Calculated properties

We ran GGA-PBE on ordered Ge$_{0.25}$Si$_{0.75}$ (P3m1) (+2% biaxial strain in the (10-10) plane, other dimensions held) and found that its strain energy is 10.60 meV/atom and its avg. in-plane stress (+ = tension) is 3.821 GPa.

We ran HSE03 on calcium orthogermanate (P$\bar{3}$m1) and found that its computed E$_g$ is 5.11 eV.

We ran GGA-PBEsol on Cs$_2$LiAsBr$_6$ (P4/mmm) and found that its density is 4.367 g cm⁻³, its mean nearest-neighbour distance is 2.811 Å, its length of lattice vector a is 5.300 Å, its c lattice constant is 11.20 Å and its average nearest-neighbor distance at the 6-coordinate As site is 2.625 Å.

When manganese ditelluride (P6$_3$/mmc) is calculated with HSE06, the magnetization M is 1.02 μ_B/atom.

When InGaAlN3 (Cmc21) (+1% biaxial strain in the (010) plane) is calculated with CHGNet 0.3.0 (machine-learned potential), the volume is 12.7 Å3/atom.

When InLiO (P4/mmm) (+3% biaxial strain in the (110) plane) is calculated with PET-OMAD-S (machine-learned potential), the volume is 13.5 Å3/atom.

We ran GGA-PBEsol on Ba$_2$HfO$_4$ (I4/mmm) and found that its bulk modulus B is 122 GPa.

When HfZr$_2$TiSi$_4$ (Pmm2) is calculated with PET-MAD-S 1.6 (machine-learned potential), the volume is 17.3 Å3/atom.

When Li2ZrN2 (P-3m1) (-1.5% uniaxial strain along [11-20]) is calculated with GGA-PBEsol, the volume is 9.9 Å3/atom.

When gamma′-tetranickel nitride (+1% biaxial strain in the (110) plane, other dimensions held) is calculated with GGA-PBE, the electronic density of states near the Fermi level (within about 0.2 eV) is 1.609 states/eV per atom, the spin polarization near E$_F$ is -63.94 %, the maximum atom-resolved spin moment is 0.723 μB, the strain energy is 2.748 meV/atom and the avg. in-plane stress (+ = tension) is 4.080 GPa.

We ran r2SCAN+rVV10 on GaB$_4$N$_3$P$_2$ (R3m) (+3% biaxial strain in the (0001) plane) and found that its computed smallest valence-to-conduction band gap at the same k-point is 1.052 eV.

When MnAl (Pm-3m) is calculated with SevenNet-l3i5 (machine-learned potential) (remark: without LO-TO splitting), the ω$_{max}$(Γ) is 305 cm-1.

We ran GFN1-xTB (tight binding) on ordered Sn$_{0.25}$Ge$_{0.625}$Si$_{0.125}$ (I$\bar{4}$2m) (-2% biaxial strain in the (001) plane) and found that its volume is 25.3 Å3/atom.

When AsTe (Fm-3m) (-1% biaxial strain in the (001) plane) is calculated with rev-vdW-DF2 (remark: without LO-TO splitting), the ω$_{max}$(Γ) is 142 cm-1.

We ran PBE+D3 on KLiS2 (P3m1) and found that its hole effective mass m$_h$* harmonically averaged over directions is 1.161 m0.

When Co$_3$Ga$_2$Sn$_2$ (Cm) is calculated with GGA-PBE, the E$_f$ is -0.07 eV/atom.

In experiments on Ga2O3 (C2/m), the formation enthalpy is -1080 kJ/mol (298 K). We ran SevenNet-0 (machine-learned potential) on α-Ga2O3 (R-3c) and found that its E$_f$ is -1.85 eV/atom.

When Mo3TaS6Se2 (P3m1) (-4.5% biaxial strain in the (0001) plane) is calculated with SCAN, the electronic density of states near the Fermi level (within about 0.4 eV) is 0.199 states/eV per atom.

We ran GGA-PBEsol on B4P2AsSb (Pmm2) (+2% uniaxial strain along [001]) (remark: without LO-TO splitting) and found that its ω$_{max}$(Γ) is 724 cm-1.

When ordered In$_{0.75}$Ga$_{0.25}$Te (I422) (at 1 GPa) is calculated with r²SCAN, the volume is 31.0 Å3/atom.

In the lab, BiAsO4 (P21/c) shows a volume of 13.35 Å³/atom (diffraction). When alpha-bismuth arsenate is calculated with PBE+D4, the volume is 13.8 Å3/atom.

When PbSnTe$_2$ (R$\bar{3}$m) is calculated with GGA-PBEsol, the volume is 32.3 Å3/atom.

When HfGe$_2$NbO$_8$ (C222) (+1.2% uniaxial strain along [010]) is calculated with GGA-PBE, the distance from oxygen to the furthest atom in its first coordination sphere is 2.140 Å and the average strain perpendicular to the loading direction is -0.335 %.

When Cs$_2$PbCdCl$_6$ (P4/mmm) (-0.5% biaxial strain in the (001) plane) is calculated with GGA-PBEsol, the length of lattice vector a is 5.447 Å, the c lattice constant is 10.71 Å, the density is 4.170 g cm⁻³, the mean nearest-neighbour distance is 2.853 Å, the smallest first-neighbour distance of chlorine is 2.513 Å and the distance from chlorine to the furthest atom in its first coordination sphere is 2.723 Å.